Nb1 S2 Se2 Ta1, two-dimensional crystal, -2% uniaxial strain along a shortest lattice vector by GGA-PBEsol => length of lattice vector a 3.311 angstrom, b 5.865 angstrom, mean distance to the closest neighbouring atom 2.494 angstrom, separation of the outermost nuclei along the surface normal 3.423 angstrom, shortest center-to-vertex distance in the Ta coordination polyhedron 2.452 angstrom, distance from tantalum to the furthest atom in its first coordination sphere 2.577 angstrom
BeZnO2 in P3m1 by GGA-PBE => length of lattice vector a 2.971 angstrom, lattice parameter c 5.013 angstrom, density ρ 4.609 g/cm3, mean distance to the closest neighbouring atom 1.733 angstrom, shortest center-to-vertex distance in the Zn coordination polyhedron 1.946 angstrom, distance from zinc to the furthest atom in its first coordination sphere 1.970 angstrom
Mn3GaN (manganese gallium nitride) in P4/mmm, #123, +3% biaxial strain in the (001) plane by GGA-PBEsol (remark: not the ground state) => length of lattice vector a 3.858 angstrom, distance from gallium to the furthest atom in its first coordination sphere 2.728 angstrom
Al7 Ni2 Y3 in R-3m, #166 by GGA-PBE => length of lattice vector a 5.456 angstrom, lattice parameter c 25.33 angstrom
Ba2OI2 in Ibam, -2.25% biaxial strain in the (001) plane by GGA-PBE => length of lattice vector a 7.586 angstrom, b 13.72 angstrom, lattice parameter c 6.954 angstrom, density ρ 4.995 g/cm3, mean distance to the closest neighbouring atom 2.938 angstrom, shortest center-to-vertex distance in the Ba coordination polyhedron 2.539 angstrom [measured: Ba2OI2 (Ibam): a = 7.492, b = 13.909, c = 6.747 Å (re-indexed published powder X-ray pattern, on the paper's own axes)]
MgZnGeSb2 in P-6m2, at 1.5 GPa by r²SCAN => length of lattice vector a 4.197 angstrom, lattice parameter c 16.72 angstrom, density ρ 5.284 g/cm3, mean distance to the closest neighbouring atom 2.633 angstrom, shortest center-to-vertex distance in the Zn coordination polyhedron 2.452 angstrom, distance from zinc to the furthest atom in its first coordination sphere 2.619 angstrom
Br4 Cd3 F2 in I4/mmm, #139, +2.4% biaxial strain in the (001) plane by GGA-PBEsol => length of lattice vector a 8.111 angstrom, lattice parameter c 8.428 angstrom, density ρ 4.162 g/cm3, mean distance to the closest neighbouring atom 2.410 angstrom, shortest center-to-vertex distance in the F coordination polyhedron 2.107 angstrom, distance from fluorine to the furthest atom in its first coordination sphere 2.107 angstrom
Co4 Cu1 in Cm, #8, -3% uniaxial strain along [100] by GGA-PBEsol => length of lattice vector a 8.807 angstrom, b 2.494 angstrom, lattice parameter c 9.490 angstrom, density ρ 9.542 g/cm3, mean distance to the closest neighbouring atom 2.392 angstrom, shortest center-to-vertex distance in the Cu coordination polyhedron 2.395 angstrom
S7 Se1 W4 in Cm, #8 by PBE+D3(BJ) => length of lattice vector a 25.06 angstrom, b 3.168 angstrom, lattice parameter c 5.485 angstrom, density ρ 8.119 g/cm3, mean distance to the closest neighbouring atom 2.417 angstrom, lattice parameter β (conventional cell) 102.6 degrees
layered hexagonal aluminum nitride in P6_3/mmc, #194, at 10 GPa by GGA-PBEsol => length of lattice vector a 3.262 angstrom, lattice parameter c 4.058 angstrom, density ρ 3.640 g/cm3, mean distance to the closest neighbouring atom 1.883 angstrom [measured: AlN (2H, P63mc) at ambient pressure: density = 3.26 g/cm³]
Al6 Ga1 N7 in R3m, #160, +3% biaxial strain in the (0001) plane by GGA-PBEsol => length of lattice vector a 3.201 angstrom, lattice parameter c 52.69 angstrom, density ρ 3.513 g/cm3, mean distance to the closest neighbouring atom 1.907 angstrom, shortest center-to-vertex distance in the Ga coordination polyhedron 1.960 angstrom, distance from gallium to the furthest atom in its first coordination sphere 1.962 angstrom
Mo5 W1 in P4/mmm, #123, -1.6% uniaxial strain along [001] by GGA-PBEsol => length of lattice vector a 3.148 angstrom, lattice parameter c 9.259 angstrom, density ρ 12.01 g/cm3, mean distance to the closest neighbouring atom 2.708 angstrom, shortest center-to-vertex distance in the Mo coordination polyhedron 2.706 angstrom, distance from molybdenum to the furthest atom in its first coordination sphere 2.712 angstrom
CuMnF4 in Cmmm by PBE+U => length of lattice vector a 6.716 angstrom, b 6.816 angstrom, lattice parameter c 3.308 angstrom
F2 Li1 Rb1 in C2/c, #15, -1% uniaxial strain along [100] by GGA-PBEsol => length of lattice vector a 5.729 angstrom, b 11.14 angstrom, lattice parameter c 7.808 angstrom, density ρ 3.499 g/cm3, mean distance to the closest neighbouring atom 2.066 angstrom, shortest center-to-vertex distance in the Li coordination polyhedron 1.798 angstrom [measured: F2 Li1 Rb1 (C2/c): a = 5.83, b = 11.16, c = 7.86 Å (diffraction, on the paper's own axes)]
Mg3 Pb1 S4 in R3m, #160, at 4 GPa by GGA-PBE => length of lattice vector a 3.978 angstrom, lattice parameter c 41.95 angstrom, density ρ 3.538 g/cm3, mean distance to the closest neighbouring atom 2.456 angstrom, shortest center-to-vertex distance in the Pb coordination polyhedron 2.732 angstrom, distance from lead to the furthest atom in its first coordination sphere 2.966 angstrom
As7 Fe9 Ni3 Tb2 in P-6, #174 by GGA-PBE => length of lattice vector a 9.399 angstrom, lattice parameter c 3.769 angstrom
Mg1 O4 Zn3 in Cm, #8, +0.5% uniaxial strain along [001] by GGA-PBEsol => length of lattice vector a 11.80 angstrom, b 3.248 angstrom, lattice parameter c 5.637 angstrom, density ρ 4.973 g/cm3, mean distance to the closest neighbouring atom 1.970 angstrom, shortest center-to-vertex distance in the Mg coordination polyhedron 1.960 angstrom
ferroelectric cesium dihydrogen phosphate, -0.8% biaxial strain in the (001) plane by GGA-PBEsol => length of lattice vector a 4.835 angstrom, b 6.216 angstrom, lattice parameter c 7.875 angstrom, density ρ 3.337 g/cm3, mean distance to the closest neighbouring atom 1.454 angstrom, shortest center-to-vertex distance in the P coordination polyhedron 1.516 angstrom [measured: CsH2PO4 (P21): a = 7.899, b = 6.294, c = 4.898 Å (100 K, on the paper's own axes); unstrained CsH2PO4 (monoclinic, P21/m): density = 3.2 g/cm³]
Y2NiRuO6 in P21/c by PBE+U => length of lattice vector a 5.294 angstrom, b 5.724 angstrom, lattice parameter c 9.271 angstrom, lattice parameter β (conventional cell) 124.8 degrees
Ba2 Cu1 O6 Te1 in I4/mmm, #139, +3% biaxial strain in the (110) plane by GGA-PBEsol => length of lattice vector a 5.670 angstrom, lattice parameter c 8.570 angstrom, density ρ 6.783 g/cm3, mean distance to the closest neighbouring atom 2.122 angstrom, shortest center-to-vertex distance in the O coordination polyhedron 1.929 angstrom, distance from oxygen to the furthest atom in its first coordination sphere 2.152 angstrom
Cd1 Cl1 Ga1 S2 in P2/m, #10 by GGA-PBE => length of lattice vector a 4.423 angstrom, b 3.532 angstrom, lattice parameter c 7.820 angstrom, density ρ 3.887 g/cm3, mean distance to the closest neighbouring atom 2.497 angstrom, lattice parameter β (conventional cell) 99.90 degrees
Al2 Mg1 in I4/mmm, #139, at 4 GPa by GGA-PBEsol => length of lattice vector a 2.832 angstrom, lattice parameter c 12.69 angstrom, density ρ 2.555 g/cm3, mean distance to the closest neighbouring atom 2.832 angstrom, average distance from the Mg site to its 12 nearest neighbors 2.910 angstrom
Ga1 Ge2 Sb1 Te5 in P3m1, #156, -3% biaxial strain in the (0001) plane by rev-vdW-DF2 => length of lattice vector a 4.069 angstrom, lattice parameter c 17.24 angstrom, density ρ 6.548 g/cm3, mean distance to the closest neighbouring atom 2.893 angstrom, shortest center-to-vertex distance in the Ge coordination polyhedron 2.886 angstrom, distance from germanium to the furthest atom in its first coordination sphere 2.987 angstrom
Bi1 Li2 S4 Sc1 in C2/m, #12 by r²SCAN => length of lattice vector a 12.48 angstrom, b 3.810 angstrom, lattice parameter c 6.738 angstrom, density ρ 4.164 g/cm3, mean distance to the closest neighbouring atom 2.641 angstrom, lattice parameter β (conventional cell) 99.65 degrees
Mo1 Nb1 S3 Se1, two-dimensional crystal, -1.5% uniaxial strain along a shortest lattice vector by GGA-PBE => length of lattice vector a 3.264 angstrom, b 5.760 angstrom, mean distance to the closest neighbouring atom 2.450 angstrom, separation of the outermost nuclei along the surface normal 3.281 angstrom, shortest center-to-vertex distance in the Nb coordination polyhedron 2.452 angstrom, distance from niobium to the furthest atom in its first coordination sphere 2.623 angstrom
N2 Nb1 Ta1 in Imm2, #44, -3% biaxial strain in the (001) plane by GGA-PBEsol => length of lattice vector a 2.799 angstrom, b 2.799 angstrom, lattice parameter c 10.37 angstrom, density ρ 12.34 g/cm3, mean distance to the closest neighbouring atom 2.159 angstrom, shortest center-to-vertex distance in the Nb coordination polyhedron 2.162 angstrom
Mn2CoNi in Pmmm by GGA-PBE => length of lattice vector a 2.511 angstrom, b 3.552 angstrom, lattice parameter c 5.026 angstrom, density ρ 8.429 g/cm3, mean distance to the closest neighbouring atom 2.490 angstrom, shortest center-to-vertex distance in the Ni coordination polyhedron 2.511 angstrom
Cr1 Fe2 Hf1 in P4/mmm, #123, -2.4% uniaxial strain along [001] by GGA-PBEsol => length of lattice vector a 2.823 angstrom, lattice parameter c 6.309 angstrom, density ρ 11.30 g/cm3, mean distance to the closest neighbouring atom 2.463 angstrom, shortest center-to-vertex distance in the Hf coordination polyhedron 2.738 angstrom, distance from hafnium to the furthest atom in its first coordination sphere 2.823 angstrom
Sc1 Se2 Tl1 in R-3m, #166, -1.2% uniaxial strain along [0001] by GGA-PBEsol => length of lattice vector a 3.916 angstrom, lattice parameter c 22.48 angstrom, density ρ 6.795 g/cm3, mean distance to the closest neighbouring atom 2.830 angstrom, shortest center-to-vertex distance in the Tl coordination polyhedron 3.195 angstrom, distance from thallium to the furthest atom in its first coordination sphere 3.195 angstrom [measured: unstrained Sc1 Se2 Tl1 (R-3m): a = 3.937, c = 23.194 Å (powder)]
Ge3 N8 Si3 in R3, #146, -1.2% biaxial strain in the (0001) plane by GGA-PBE => length of lattice vector a 9.323 angstrom, lattice parameter c 5.831 angstrom, density ρ 4.701 g/cm3, mean distance to the closest neighbouring atom 1.764 angstrom, shortest center-to-vertex distance in the Si coordination polyhedron 1.734 angstrom, distance from silicon to the furthest atom in its first coordination sphere 1.781 angstrom
F9 K3 Mn2 Zn1 in P4/mmm, #123 by PBE+U => length of lattice vector a 4.228 angstrom, lattice parameter c 12.63 angstrom
Ge1 Sc2 Se2 Te2 in I-4m2, #119, -2.4% biaxial strain in the (001) plane by r²SCAN => length of lattice vector a 5.638 angstrom, lattice parameter c 11.07 angstrom, density ρ 5.433 g/cm3, mean distance to the closest neighbouring atom 2.772 angstrom, shortest center-to-vertex distance in the Ge coordination polyhedron 2.822 angstrom, distance from germanium to the furthest atom in its first coordination sphere 2.830 angstrom